DFT results

* CdHg2Zn2S5 (I-4m2), on the lattice of CdHg2Zn2Se5: HSE06 hybrid DFT (remark: without LO-TO splitting) highest zone-center phonon frequency 264 cm⁻¹
* Cd2Zn6S5Se3 (P3m1): PET-OMat-S (machine-learned potential) lowest optical phonon at the zone centre (negative if imaginary) 22.26 cm⁻¹, mean lattice thermal conductivity at 300 K 4.293 W/(m K), lattice thermal conductivity across the c axis at 300 K 4.902 W/(m K), lattice thermal conductivity along the c axis at 300 K 3.077 W/(m K), mean lattice thermal conductivity at 300 K with a single isotope of each element 4.404 W/(m K)
* Sr4Br3Cl5 (Pm): DD-RSH-CAM theoretical band gap 8.07 eV
* IrPSe (P213): HSEsol+SOC elastic constant C44 111.2 GPa, Poisson's ratio (Hill average) 0.232, longitudinal speed of sound in a polycrystal 6.088 km/s, transverse speed of sound in a polycrystal 3.598 km/s, elastic Debye temperature 471.3 K
* CsLiZnS2 (I-4m2): PET-OMat-S (machine-learned potential) formation energy -1.16 eV per atom
* tetragonal AgInSe2, +1% biaxial strain in the (110) plane: DFT (PBEsol) lowest optical phonon at the zone centre (negative if imaginary) 28.05 cm⁻¹
* HfRuPdGa (I-4m2): PET-OMat-S (machine-learned potential) shear modulus (Hill average) 59.82 GPa, Young's modulus (Hill average) 161.1 GPa, elastic constant C11 221.2 GPa, elastic constant C12 143.1 GPa, elastic constant C13 156.5 GPa, elastic constant C33 221.1 GPa
* Co3Ge (I4/mmm): r2SCAN meta-GGA (remark: doubtful) density 9.240 g/cm³, mean distance to the nearest neighbour 2.497 Å, lattice constant a 3.598 Å, lattice constant c 6.926 Å, mean distance from the Co site to its 12 nearest neighbours 2.513 Å
* Mg4Rh3Cu (R-3m): DFT (PBEsol) resistivity at 300 K 7.5 μΩ cm
* InAl3AsSb3 (Amm2): PET-OMat-S (machine-learned potential) shear modulus (Hill average) 26.72 GPa, Young's modulus (Hill average) 67.81 GPa, Poisson's ratio (Hill average) 0.269, Vickers hardness (empirical estimate) 4.035 GPa, longitudinal speed of sound in a polycrystal 4.380 km/s, transverse speed of sound in a polycrystal 2.463 km/s
* SrNi2Al3 (P6/mmm): SevenNet-l3i5 (machine-learned potential) bulk modulus 84 GPa
* fct FePt, +2% uniaxial strain along [100]: r2SCAN meta-GGA volume 14.0 Å³ per atom [measured: unstrained FePt (P4/mmm): volume 13.80 Å³/atom (diffraction)]
* Ir3Cu (P4/mmm): HSE06 hybrid DFT elastic Debye temperature 405.1 K
* ordered Mg0.75Zn0.25O (R-3m), +0.8% uniaxial strain along [1-100]: rigid-ion Morse (force field) volume 9.4 Å³ per atom
* PbGe4 (R3m): r2SCAN meta-GGA (remark: without LO-TO splitting) highest zone-center phonon frequency 272 cm⁻¹
* Cd3PBrI2 (Pm), +1.5% uniaxial strain along [010], other dimensions held: DFT (PBEsol) (remark: without LO-TO splitting) highest zone-center phonon frequency 342 cm⁻¹